Computed values

Within GGA-PBEsol, Al5Sb4As (space group #82) is found to have a minimum optical phonon frequency ω_min at the Γ point (imaginary modes negative) of 79.37 cm⁻¹, an average electronic part of the relative permittivity of 11.53 and an orientationally averaged refractive index in the long-wavelength limit of 3.396. Ge3As4 (space group #220) (+1.6% biaxial strain in the (001) plane, other dimensions held) was studied in GGA-PBEsol (remark: without LO-TO splitting), where its highest-frequency Γ mode without LO–TO splitting equals 259 cm⁻¹. Within GGA-PBE, L12 PtNi3 is found to have an elastic stiffness c44 of 123.9 GPa, a highest spin moment of any atom of 0.726 μ_B, a ν (Hill average) of 0.306, a longitudinal acoustic velocity (polycrystalline average) of 5.109 km s⁻¹, an isotropic aggregate V_S of 2.702 km s⁻¹ and an elastic-constant Debye temperature T_D of 390.6 K. Experiment gives FeCr2S4 (Fd-3m) a volume of 17.83 Å³/atom (diffraction). Within r²SCAN, spinel FeCr2S4 is found to have a volume per atom of 18 Å^3/atom. PbPdS2 (space group #74) was studied in PET-MAD-S 1.6 (machine-learned potential), where its volume per atom equals 23 Å^3/atom. Within GFN1-xTB (tight binding), AlB3N4 (space group #115) (+3% biaxial strain in the (110) plane, other dimensions held) is found to have a theoretical electronic band gap of 1.7 eV. Within PW91, hcp Fe (+1.5% uniaxial strain along [11-20]) (remark: doubtful) is found to have an average DOS within approximately ±0.2 eV of the Fermi level of 1.295 states/eV per atom, a ⟨v_F⟩ of 3.520 10⁵ m/s, a strain energy per atom of 3.231 meV/atom and a longitudinal stress in uniaxial tension (+) or compression (−) of 6.363 GPa. Within AM05, NbAg2 (space group I4/mmm) (at 9 GPa) is found to have a volume per atom of 16 Å^3/atom. As measured, unstrained SiC (α, hexagonal, P63mc) has a hole mass of 1 m_e. 10H-SiC (space group #156) (-1% uniaxial strain along [1-100]) was studied in GFN1-xTB (tight binding), where its m_h* (harmonic average over directions) equals 0.999 m_0, its strain energy per atom equals 1.249 meV/atom and its longitudinal stress in uniaxial tension (+) or compression (−) equals -3.545 GPa. AgNiHf2F11 (space group #12) was studied in r²SCAN, where its highest spin moment of any atom equals 1.800 μ_B. Within PET-OMAD-S (machine-learned potential), Mg2CdZnS4 (space group #99) (at 3 GPa) is found to have a volume per atom of 17 Å^3/atom. Within GFN1-xTB (tight binding), Ga6NAs5 (space group P3m1) is found to have a bulk modulus of 61 GPa. Within GGA-PBE, Ge3Si7 (space group #8) (-1.2% uniaxial strain along [100]) is found to have an a-axis length of 20.16 Å, a b lattice parameter of 3.934 Å, a unit-cell edge length c of 5.567 Å, a crystallographic density D_x of 3.236 g cm⁻³, an avg. NN distance r_NN of 2.378 Å and a minimum first-shell coordination distance d_min of Si of 2.354 Å. Within r²SCAN, Ba3SrZr2O8 (space group Amm2) (+1.5% uniaxial strain along [001]) is found to have a strain energy per atom of 1.766 meV/atom and a longitudinal stress in uniaxial tension (+) or compression (−) of 2.421 GPa. BaSrO2 (space group #74) (C2/m order) was studied in DFT-LDA, where its volume per atom equals 19 Å^3/atom. AuZn3 (space group #166) was studied in WC, where its average DOS within approximately ±0.2 eV of the Fermi level equals 0.277 states/eV per atom and its ⟨v_F⟩ equals 10.15 10⁵ m/s. TiMoSe4 (space group #187) was studied in DFT-LDA (remark: doubtful), where its average DOS within approximately ±0.2 eV of the Fermi level equals 0.234 states/eV per atom. InGa3N4 (space group #156) (+1% biaxial strain in the (0001) plane) was studied in PET-OMAD-S (machine-learned potential), where its strain energy per atom equals 2.520 meV/atom and its average in-plane stress (σ_xx + σ_yy)/2 (tensile > 0) equals 3.233 GPa. Within r2SCAN0, ScTaO4 (space group #15) is found to have a theoretical electronic band gap of 6.5 eV. Within GGA-PBEsol, ScInN2 (space group #31) (+1.6% uniaxial strain along [001]) is found to have a minimum optical phonon frequency ω_min at the Γ point (imaginary modes negative) of 94.41 cm⁻¹, an average electronic part of the relative permittivity of 7.000 and an orientationally averaged refractive index in the long-wavelength limit of 2.646. Bi2TaSbO8 (space group #8) was studied in SevenNet-0 (machine-learned potential), where its ΔH_f equals -1.8 eV/atom. In5Sb3As2 (space group #119) (-0.75% biaxial strain in the (001) plane) was studied in vdW-DF2, where its average in-plane stress (σ_xx + σ_yy)/2 (tensile > 0) equals -0.338 GPa. Within GGA-PBE, WP (space group #187) (remark: without LO-TO splitting) is found to have a highest-frequency Γ mode without LO–TO splitting of 392 cm⁻¹. Within r²SCAN, HfW2TiO8 (space group #47) (-1.6% biaxial strain in the (010) plane) is found to have a volume per atom of 11 Å^3/atom. Within GGA-PBEsol, ZrWC2 (space group #187) (+1.2% uniaxial strain along [1-100]) is found to have an average DOS within approximately ±0.2 eV of the Fermi level of 0.643 states/eV per atom, a ⟨v_F⟩ of 3.073 10⁵ m/s, a strain energy per atom of 2.048 meV/atom and a longitudinal stress in uniaxial tension (+) or compression (−) of 4.988 GPa. In3As2Sb (space group P3m1) was studied in MACE-MPA-0 (machine-learned potential), where its bulk modulus equals 46 GPa. Within MACE-MPA-0 (machine-learned potential), Ba2MnNiO6 (space group #123) (remark: without LO-TO splitting) is found to have a highest-frequency Γ mode without LO–TO splitting of 423 cm⁻¹. Within GFN1-xTB (tight binding), In4PAs3 (space group #160) is found to have a minimum optical phonon frequency ω_min at the Γ point (imaginary modes negative) of 10.03 cm⁻¹. Within MACE-MPA-0 (machine-learned potential), Pd3Pt3GeSi2 (space group P-6) is found to have a bulk modulus of 184 GPa. Mn3CdO6 (space group #65) was studied in PBE+U, where its ΔH_f equals -1.8 eV/atom. Within r²SCAN, ZrSnO4 (space group #5) (+0.5% biaxial strain in the (001) plane) (remark: doubtful) is found to have a m_h* (harmonic average over directions) of 3.537 m_0. cubic CsCdCl3 (space group #221) was studied in GGA-PBE, where its ν (Hill average) equals 0.297, its longitudinal acoustic velocity (polycrystalline average) equals 3.555 km s⁻¹, its isotropic aggregate V_S equals 1.909 km s⁻¹ and its elastic-constant Debye temperature T_D equals 204.2 K.